Computed values

Within PET-OMat-S (machine-learned potential), a neutral tin antisite on the germanium site in HfSnGe$_{2}$O$_{8}$ (No. 21) (36 atoms per supercell, pure elements as reference) is found to have a defect formation enthalpy ΔH$_{f}$ of -0.2 eV.
The (110) surface of gamma-CuI (F-43m) (6.3 Å film) was studied in HSE03, where its calculated direct band gap equals 2.510 eV. As measured, bulk CuI (γ, F-43m) has a band gap of 3.1 eV (direct).
A substitutional antimony impurity at the silicon site in PbSiGe$_{2}$ (No. 115) (1 in every 8 substituted) was studied in LDA, where its electronic DOS in a window of about ±0.4 eV centered on the Fermi energy equals 0.179 states/eV per atom.
MnP-type PtGe was studied in r²SCAN, where its formation energy per atom equals -0.5 eV atom⁻¹. When it is measured, the formation enthalpy is -90.79 kJ/mol, or -0.4705 eV/atom (direct synthesis calorimetry).
AlGaSbBi (I212121) was studied in GGA-PBE, where its E$_{mix}$ (ref. Ga$_{2}$SbBi and Al$_{2}$SbBi, both I$\bar{4}$2d) equals 3.834 meV/atom.
brannerite-type CdV$_{2}$O$_{6}$ (No. 12) was studied in GGA-PBEsol, where its static dielectric constant κ equals 22.
Within r²SCAN, a (0001) slab of Cu$_{3}$Ga (No. 194) (8.5 Å thick layer) is found to have an electronic DOS in a window of about ±0.2 eV centered on the Fermi energy of 0.335 states/eV per atom.
A neutral aluminum vacancy (next to 8 Al and 4 Ti) in Ti$_{4}$Nb$_{3}$Al$_{9}$ (No. 123) (calculated in a cell of 32 atoms) was studied in GGA-PBE, where its electronic DOS in a window of about ±0.4 eV centered on the Fermi energy equals 0.642 states/eV per atom.
Fe2P-type BaCl$_{2}$ was studied in SevenNet-l3i5 (machine-learned potential), where its atomic volume equals 30 Å³ per atom. When BaCl2 (Fm-3m) is measured, the volume is 32.95 Å³/atom (diffraction).
A substitutional sulfur impurity at the selenium site (next to 4 Cd) in MgCd$_{2}$Se$_{3}$ (No. 156) (1 in every 12 substituted) was studied in WC, where its calculated largest energy gap near the Fermi level equals 0.846 eV and its calculated ε(lowest unoccupied) − ε(highest occupied) equals 0.846 eV.
Within r²SCAN, a substitutional mercury impurity at the indium site in In$_{4}$Sb$_{3}$As (No. 215) (1 in every 16 substituted) is found to have a lattice constant a of 6.442 Å, a mean distance between the dopant and its 4 nearest neighbours of 2.767 Å and a lattice volume change on a per-atom basis of -0.403 %.
Within LDA, Ti2N2O (Cmc21) (remark: doubtful: it includes the strain energy of another functional's geometry) is found to have a formation energy per atom of -2.1 eV atom⁻¹.